Calculated properties

Compound	Symmetry	Case	Functional	Remark	Result	experimental value
tetragonal InTe	I4/mcm	-	PET-OMAD-S (machine-learned potential)	-	volume 30.6 Å³ per atom	InTe (Fm-3m): volume 29.22 Å³/atom (diffraction)
tetragonal AsLaMn	P4/nmm	-	r2SCAN+D3(BJ)	doubtful	bulk modulus 71 GPa	-
CuV2Te4	C2/m	-	HSE06	-	calculated band gap 0.00 eV	-
MgSiP2	Pna21	-	r2SCAN	-	lowest optical phonon at the zone centre (negative if imaginary) 98.59 cm⁻¹	-
Sc2MnIr2Sn	P-3m1	-	AM05	-	magnetic moment 0.65 μB per atom	-
trigonal AcF2I	P-3m1	ε_[1-100] = -2.4%, uniaxial	r2SCAN+D3(BJ)	-	lowest optical phonon at the zone centre (negative if imaginary) 33.74 cm⁻¹	-
trigonal Cu2MgSi2Y	P-3m1	-	LDA	-	calculated band gap 0.00 eV	-
trigonal C2Zr3	P-3m1	-	rev-vdW-DF2	-	density of states within about 0.2 eV of the Fermi level 0.491 states/eV per atom	-
orthorhombic Ga5InSi2Sr4	Imm2	-	r2SCAN+D3(BJ)-ATM	-	calculated band gap 0.00 eV	-
CaZrHf2O7	C2	+1% biaxial strain in the (001) plane	r2SCAN	-	calculated smallest direct gap 5.204 eV	-
orthorhombic Al5As6Ga	Pmm2	-	DD-PBE0	-	calculated band gap 1.93 eV	-
monoclinic AgAl4Co4Cu	Pm	-	EAM (force field)	doubtful: it relaxed to a cell whose proportions differ from the given one's by over 8%	transverse speed of sound in a polycrystal 2.610 km/s; elastic Debye temperature 361.8 K	-